DFT results

Task: estimate the DFT-r2SCAN result for a random mixed crystal of MgₓZn₁₋ₓV₂O₆ (x = 0.5) (C2/m).
Answer: average volume per atom 11.2 Å³ per atom

Task: estimate the r2SCAN+rVV10 result for AgPdS₄ (C2/m).
Answer: average volume per atom 22.4 Å³ per atom

Task: estimate the DFT-r2SCAN result for a random mixed crystal of InScO₃ (Ia3̄).
Answer: average volume per atom 12.5 Å³ per atom

Task: estimate the r2SCAN+U result for La₂Ni₂O₅ (C2/c).
Answer: average volume per atom 12.7 Å³ per atom

Q: What does DFT-r2SCAN give for Cu₂MgO₃ (Pmmn)?
A: The average volume per atom is 10.0 Å³ per atom.
When it is measured, the volume is 9.94 Å³/atom (diffraction).

Task: estimate the r2SCAN+rVV10 result for a random mixed crystal of PtₓMo₁₋ₓSe₂ (x = 0.65) (P3̄m1).
Answer: average volume per atom 21.9 Å³ per atom

Q: What does r2SCAN+U give for a random alloy of Fe0.25Zn0.75Ta2O6 (P42/mnm)?
A: The average volume per atom is 11.5 Å³ per atom.

Task: estimate the DFT-r2SCAN result for orthorhombic lanthanum gallium oxide.
Answer: average volume per atom 11.8 Å³ per atom
In experiments on LaGaO3 (Pnma), the volume is 11.78 Å³/atom (diffraction).

Q: What does r2SCAN+U give for Sr₂MnO₃Cl (P4/nmm)?
A: The average volume per atom is 15.8 Å³ per atom.
In experiments on Sr2MnO3Cl (P4/nmm), the volume is 15.54 Å³/atom (diffraction).

Q: What does DFT-r2SCAN give for a random mixed crystal of (GdₓLa₁₋ₓ)₂Sn₂O₇ (x = 0.875) (Fd3̄m)?
A: The average volume per atom is 13.2 Å³ per atom.

Q: What does DFT-r2SCAN give for tetragonal zirconium oxide?
A: The average volume per atom is 11.3 Å³ per atom.
In the lab, it shows a volume of 11.16 Å³/atom (diffraction).

Task: estimate the DFT-r2SCAN result for a random mixed crystal of WTaB (I4/mcm) (remark: The cell didn't keep the structure that is given, since the atoms of one kind of site moved 0.20 Å together, so its values are those of a distorted form).
Answer: average volume per atom 12.9 Å³ per atom

Q: What does DFT-r2SCAN give for BaGd₂O₄ (Pnma)?
A: The average volume per atom is 16.1 Å³ per atom.

Task: estimate the DFT-r2SCAN result for a random mixed crystal of TiZrS (Pnnm).
Answer: average volume per atom 16.7 Å³ per atom

Q: What does DFT-r2SCAN give for orthorhombic holmium nickel oxide?
A: The average volume per atom is 10.4 Å³ per atom.
As measured, HoNiO3 (Pnma) has a volume of 10.60 Å³/atom (diffraction).

Task: estimate the DFT-r2SCAN result for a random mixed crystal of AgInₓAl₁₋ₓO₂ (x = 0.1) (R3̄m).
Answer: average volume per atom 11.3 Å³ per atom

Task: estimate the r2SCAN+rVV10 result for Sr₆NiRh (C2/m).
Answer: average volume per atom 40.6 Å³ per atom

Task: estimate the DFT-r2SCAN result for HfTaMn2 (P4/mmm).
Answer: average volume per atom 14.8 Å³ per atom

Q: What does DFT-r2SCAN give for GaAl₂P₃ (Cc)?
A: The average volume per atom is 20.5 Å³ per atom.

Q: What does r2SCAN+U give for a random mixed crystal of MoₓMn₁₋ₓO₂ (x = 0.25) (P4₂/mnm)?
A: The average volume per atom is 10.1 Å³ per atom.

Task: estimate the DFT-r2SCAN result for Ba₃CuRu₂O₉ (P2₁/m).
Answer: average volume per atom 13.7 Å³ per atom

Task: estimate the DFT-r2SCAN result for pyroxene-type BiGaO₃.
Answer: average volume per atom 13.9 Å³ per atom

Q: What does DFT-r2SCAN give for a random mixed crystal of La₃Ir₀.₇₅Nb₀.₂₅O₇ (Cmcm)?
A: The average volume per atom is 14.7 Å³ per atom.

Q: What does DFT-r2SCAN give for a random mixed crystal of Hf₃GeSi (P4/mbm)?
A: The average volume per atom is 18.3 Å³ per atom.

Q: What does DFT-r2SCAN give for a random mixed crystal of (InₓAl₁₋ₓ)₂O₃ (x = 0.75) (R3̄c)?
A: The average volume per atom is 11.7 Å³ per atom.

Q: What does r2SCAN+U give for a random mixed crystal of Ca(VₓAl₁₋ₓ)₂O₄ (x = 0.25) (Pnma)?
A: The average volume per atom is 9.7 Å³ per atom.

Task: estimate the r2SCAN+rVV10 result for a random mixed crystal of PbₓZn₁₋ₓSe (x = 0.756) (Fm3̄m) (remark: The cell didn't keep the structure that is given, since its atoms moved up to 1.0 Å from their sites, so its values are those of a distorted form).
Answer: average volume per atom 27.5 Å³ per atom

Q: What does r2SCAN+U give for a random mixed crystal of GdVₓGa₁₋ₓO₃ (x = 0.875) (Pnma)?
A: The average volume per atom is 11.5 Å³ per atom.

Q: What does DFT-r2SCAN give for a random mixed crystal of Cu₂Zn₀.₂₅Co₀.₇₅GeS₄ (I4̄2m)?
A: The average volume per atom is 18.2 Å³ per atom.

Q: What does DFT-r2SCAN give for a random mixed crystal of ScGe₁₋ₓSiₓ (x = 0.5) (Cmcm)?
A: The average volume per atom is 18.6 Å³ per atom.

Task: estimate the r2SCAN+U result for a random mixed crystal of GdVₓTi₁₋ₓO₃ (x = 0.75) (Pnma).
Answer: average volume per atom 11.6 Å³ per atom

Task: estimate the r2SCAN+rVV10 result for a random mixed crystal of LaSb₁₋ₓPₓ (x = 0.244) (Fm3̄m).
Answer: average volume per atom 33.0 Å³ per atom